Within vdW-DF-cx, PtGaSi [F-43m] is found to have a DOS near EF (about ±0.2 eV) of 0.335 states/eV per atom and a ⟨vF⟩ of 9.293 10⁵ m/s.

Within OFR2, Cu3Zn2Sb [P-3m1] is found to have a DOS near EF (about ±0.2 eV) of 0.318 states/eV per atom.

InSn2 [C2/m] was studied in DFT-LDA, where its DOS near EF (about ±0.2 eV) equals 0.495 states/eV per atom and its ⟨vF⟩ equals 11.34 10⁵ m/s.

Within DFT (PBEsol), HfTi4Mn [C2/m] ((001) plane strained biaxially by -3.6%, remaining dimensions unchanged) is found to have a DOS near EF (about ±0.2 eV) of 0.845 states/eV per atom, a total energy per atom referenced to zero strain of 45.36 meV/atom and an average in-plane stress (tensile positive) of -13.43 GPa.

Within AM05, RbTcF6 [Fm-3m] is found to have a DOS near EF (about ±0.2 eV) of 2.084 states/eV per atom, a VRH shear modulus G of 2.75 GPa, a Young's modulus (Voigt–Reuss–Hill average) of 7.60 GPa, a C11 of 26.14 GPa, a C12 of 3.06 GPa and a C44 of 0.40 GPa.

Within HSE06 hybrid DFT, BaZnGe [P63/mmc] (+2.4% biaxial strain in the (0001) plane) is found to have a DOS near EF (about ±0.2 eV) of 0.069 states/eV per atom, a total energy per atom referenced to zero strain of 9.832 meV/atom and an average in-plane stress (tensile positive) of 2.274 GPa.

Within rev-vdW-DF2, PtTe [R-3m] is found to have a DOS near EF (about ±0.2 eV) of 0.514 states/eV per atom and a ⟨vF⟩ of 7.228 10⁵ m/s.

Within r²SCAN+D3(BJ), HfTiSe2Te2 [P-3m1] (uniaxial [11-20] strain of +0.5%) is found to have a DOS near EF (about ±0.2 eV) of 0.407 states/eV per atom, a total energy per atom referenced to zero strain of 0.191 meV/atom and a σ_uniaxial (tensile > 0) of 0.470 GPa.

Zr2AgZn6 [P6/mmm] was studied in HSE06 hybrid DFT, where its DOS near EF (about ±0.2 eV) equals 0.501 states/eV per atom.

Cu2GeTe3 [Imm2] (+2% biaxial strain in the (010) plane) was studied in PBEsol+D3(BJ), where its DOS near EF (about ±0.2 eV) equals 0.226 states/eV per atom.

MnSnAl [P4_2/mmc] was studied in DFT (PBEsol), where its DOS near EF (about ±0.2 eV) equals 0.679 states/eV per atom, its near-EF spin polarization equals -1.01 %, its VRH shear modulus G equals 61.05 GPa, its Young's modulus (Voigt–Reuss–Hill average) equals 150.8 GPa, its C11 equals 194.2 GPa and its C12 equals 1.03 GPa.

Within OFR2, SrZnSi [I4_1md] is found to have a DOS near EF (about ±0.2 eV) of 0.474 states/eV per atom.

Cu2HgGeS2Te2 [Fmm2] was studied in PBEsol+D3(BJ), where its DOS near EF (about ±0.2 eV) equals 0.098 states/eV per atom.

Within LDA (VWN), Te [Pm-3m] (at 3 GPa) is found to have a DOS near EF (about ±0.2 eV) of 0.529 states/eV per atom, a ⟨vF⟩ of 16.40 10⁵ m/s, a Drude plasma energy ħω_p averaged over directions of 11.27 eV and a direction-averaged ρλ of 6.367 10⁻¹⁶ Ω m².

NbIrCo2 [P4/mmm] (under biaxial strain of -1.6% in the (110) plane) was studied in DFT (PBEsol), where its DOS near EF (about ±0.2 eV) equals 0.820 states/eV per atom, its ⟨vF⟩ equals 3.231 10⁵ m/s, its Drude plasma energy ħω_p averaged over directions equals 4.834 eV, its direction-averaged ρλ equals 9.142 10⁻¹⁶ Ω m², its total energy per atom referenced to zero strain equals 12.17 meV/atom and its average in-plane stress (tensile positive) equals -9.698 GPa.

LaLuP2 [P4/mmm] was studied in HSE06 hybrid DFT, where its DOS near EF (about ±0.2 eV) equals 0.035 states/eV per atom, its VRH shear modulus G equals 57.62 GPa, its Young's modulus (Voigt–Reuss–Hill average) equals 140.2 GPa, its C11 equals 154.8 GPa, its C12 equals 65.05 GPa and its C13 equals 27.78 GPa.

Within DFT (PBEsol), Ag2ZrP2 [P-3m1] is found to have a DOS near EF (about ±0.2 eV) of 0.125 states/eV per atom, a VRH shear modulus G of 51.94 GPa, a Young's modulus (Voigt–Reuss–Hill average) of 136.3 GPa, a C11 of 196.4 GPa, a C12 of 91.28 GPa and a C13 of 89.11 GPa.

Within DFT (PBEsol), B1 ZrN (under biaxial strain of +0.8% in the (110) plane) is found to have a DOS near EF (about ±0.2 eV) of 0.328 states/eV per atom, a ⟨vF⟩ of 10.21 10⁵ m/s, a Drude plasma energy ħω_p averaged over directions of 8.806 eV, a direction-averaged ρλ of 6.706 10⁻¹⁶ Ω m², a total energy per atom referenced to zero strain of 2.250 meV/atom and an average in-plane stress (tensile positive) of 3.881 GPa. As measured, ZrN (Fm-3m) has a plasma energy of 7.35 eV (film, 295 K, Drude-Lorentz fit to published optical spectra).

Within mBEEF, CrNi3Zn2 [P4/mmm] is found to have a DOS near EF (about ±0.2 eV) of 0.648 states/eV per atom.

Within DFT (PBEsol), YRu2Cu2C [P4/mmm] (constrained to the YRu2Zn2C lattice) is found to have a DOS near EF (about ±0.2 eV) of 0.812 states/eV per atom, a Drude plasma energy ħω_p averaged over directions of 3.376 eV, an in-plane Drude plasma frequency of 3.369 eV, an intraband plasma energy for polarisation parallel to the c axis of 3.389 eV, a direction-averaged ρλ of 12.82 10⁻¹⁶ Ω m² and a bulk resistivity × MFP, basal plane of 12.30 10⁻¹⁶ Ω m².

Hf2Zr3Ga [P4/mmm] was studied in HSE06 hybrid DFT, where its DOS near EF (about ±0.2 eV) equals 0.908 states/eV per atom.

Zr2TiPd2In3 [Amm2] was studied in v2-sregTM, where its DOS near EF (about ±0.2 eV) equals 0.742 states/eV per atom and its highest spin magnetic moment among all atomic sites equals 0.367 μB.

Bi2S2Te [I4/mmm] was studied in DFT (PBEsol), where its DOS near EF (about ±0.2 eV) equals 0.316 states/eV per atom.

Heusler TiCo2Al [Fm-3m] was studied in vdW-DF-cx, where its DOS near EF (about ±0.2 eV) equals 0.547 states/eV per atom, its ⟨vF⟩ equals 2.911 10⁵ m/s, its near-EF spin polarization equals 44.70 % and its highest spin magnetic moment among all atomic sites equals 0.515 μB. When it is measured, the ordered moment is 0.35 μB (for Co).